Calculated properties

crystal, symmetry, case, theory, remark, result, observed
Nb2MoO8, Cmm2, -, DFT-r2SCAN, doubtful: two programs disagree under PBEsol, c-axis length 3.964 Å, -
NbBSe, R-3m, +1.5% uniaxial strain along [1-100], r2SCAN+D3(BJ), -, c-axis length 29.57 Å; density 6.697 g cm⁻³; average nearest-neighbour interatomic distance 2.295 Å; shortest Nb–neighbor distance in the first coordination shell 2.430 Å; largest Nb–ligand distance in the first coordination shell 2.592 Å; average lateral strain -0.288 %, -
tetragonal PTO, -, -, DFT-r2SCAN, doubtful: two programs disagree under PBEsol, c-axis length 4.486 Å; shortest O–neighbor distance in the first coordination shell 1.741 Å, "a = 3.902, c = 4.143 Å (tetragonal perovskite)"
Nb4W, I4/m, +0.75% biaxial strain in the (001) plane, DFT-PBEsol, -, c-axis length 3.251 Å; density 10.74 g cm⁻³; average nearest-neighbour interatomic distance 2.782 Å; shortest Nb–neighbor distance in the first coordination shell 2.771 Å; largest Nb–ligand distance in the first coordination shell 3.311 Å; strain perpendicular to the (001) plane -0.907 %, -
Ba2OsBiO6, R-3, +0.75% uniaxial strain along [1-100], DFT-HSE06, not the ground state, c-axis length 14.60 Å; density 8.362 g cm⁻³; average nearest-neighbour interatomic distance 2.155 Å; shortest Ba–neighbor distance in the first coordination shell 2.741 Å; largest Ba–ligand distance in the first coordination shell 3.166 Å; average lateral strain -0.301 %, -
Ag3CuCl4, I-42m, +2.4% biaxial strain in the (100) plane, DFT-HSE06, -, c-axis length 12.02 Å; density 4.271 g cm⁻³; average nearest-neighbour interatomic distance 2.466 Å; shortest Ag–neighbor distance in the first coordination shell 2.625 Å; largest Ag–ligand distance in the first coordination shell 2.631 Å; strain perpendicular to the (100) plane -4.187 %, -
GaAlN2, R-3m, +0.8% uniaxial strain along [11-20], DFT-r2SCAN, -, c-axis length 14.31 Å; density 5.839 g cm⁻³; average nearest-neighbour interatomic distance 2.044 Å; shortest N–neighbor distance in the first coordination shell 2.029 Å; largest N–ligand distance in the first coordination shell 2.106 Å; average lateral strain -0.147 %, -
magnesium orthosilicate, P-3m1, +1.2% uniaxial strain along [11-20], DFT-r2SCAN, -, c-axis length 4.771 Å; density 3.183 g cm⁻³; average nearest-neighbour interatomic distance 1.767 Å; shortest O–neighbor distance in the first coordination shell 1.615 Å; largest O–ligand distance in the first coordination shell 1.655 Å; average lateral strain -0.302 %, "unstrained Mg2SiO4 (forsterite, Pnma): density = 3.2 g/cm³ (specific gravity)"
kesterite copper zinc germanium sulfide, -, +3% biaxial strain in the (110) plane, DFT-HSE06, -, c-axis length 10.88 Å; density 4.147 g cm⁻³; average nearest-neighbour interatomic distance 2.293 Å; shortest Zn–neighbor distance in the first coordination shell 2.367 Å; largest Zn–ligand distance in the first coordination shell 2.386 Å; strain perpendicular to the (110) plane -1.939 %, "unstrained Cu2ZnGeS4 (I-4): a = 5.342, c = 10.51 Å (X-ray diffraction); unstrained Cu2ZnGeS4 (orthorhombic wurtz-stannite, Pmn21): density = 4.35 g/cm³ (calculated from X-ray cell)"
STO, R-3, -1.5% biaxial strain in the (10-10) plane, DFT-r2SCAN, -, c-axis length 15.60 Å; density 4.693 g cm⁻³; average nearest-neighbour interatomic distance 1.992 Å; shortest Ti–neighbor distance in the first coordination shell 1.885 Å; largest Ti–ligand distance in the first coordination shell 2.095 Å; strain perpendicular to the (10-10) plane 1.202 %, unstrained SrTiO3 (Pm-3m): density = 5.13 g/cm³ (specific gravity)
Fe2CoGe, P4/mmm, +0.5% biaxial strain in the (100) plane, DFT-r2SCAN, -, c-axis length 3.776 Å; density 8.221 g cm⁻³; average nearest-neighbour interatomic distance 2.551 Å; shortest Fe–neighbor distance in the first coordination shell 2.551 Å; largest Fe–ligand distance in the first coordination shell 2.618 Å; strain perpendicular to the (100) plane -0.649 %, -
Al4P3As, P-4m2, -1.6% uniaxial strain along [100], DFT-r2SCAN, -, c-axis length 11.12 Å; density 2.742 g cm⁻³; average nearest-neighbour interatomic distance 2.374 Å; shortest Al–neighbor distance in the first coordination shell 2.365 Å; largest Al–ligand distance in the first coordination shell 2.432 Å; average lateral strain 0.391 %, -